{"compound": "Th3Cu4Sn2", "space_group": "P-3m1", "method": "DFT (r2SCAN)", "shear modulus μ [GPa]": 34, "elastic modulus [GPa]": 89}
{"compound": "Cs2RhCl6", "space_group": "I4/mmm", "method": "r2SCAN+rVV10", "ρ_calc [g/cm^3]": 3.76, "energy relative to competing phases [meV per atom]": -18, "atomization energy per atom [eV per atom]": 3.26}
{"compound": "LiTlO2", "space_group": "Pmc21", "method": "r2SCANh", "computed minimum vertical gap between the valence and conduction bands [eV]": 1.57, "ρ_calc [g/cm^3]": 7.59}
{"compound": "Rb2MgSiS4", "space_group": "I-42d", "method": "r2SCAN+rVV10", "computed band gap Eg [eV]": 2.81}
{"compound": "LuMn6Al6", "space_group": "Imm2", "method": "DFT (r2SCAN)", "maximum local magnetic moment [μB]": 3.08, "saturation magnetic polarisation Js [T]": 0.00, "magnitude of the spin polarisation of the Fermi-level density of states [%]": 0.0, "energy of the lowest non-ferromagnetic order relative to the ferromagnetic state [meV per magnetic atom]": -160}
{"compound": "Ti2Ge3O10", "space_group": "Pmn21", "method": "DFT (r2SCAN)", "computed minimum vertical gap between the valence and conduction bands [eV]": 2.15}
{"compound": "KMnFeF7", "space_group": "Imma", "method": "r2SCAN+U", "magnetic moment [Bohr magnetons per atom]": 0.10}
{"compound": "MgIn2S4 (magnesium indium sulfide)", "space_group": "P3m1", "method": "DFT (r2SCAN)", "volume per atom [A^3/atom]": 24.3, "measured": "MgIn2S4 (Fd-3m): volume 21.80 Å³/atom (diffraction)"}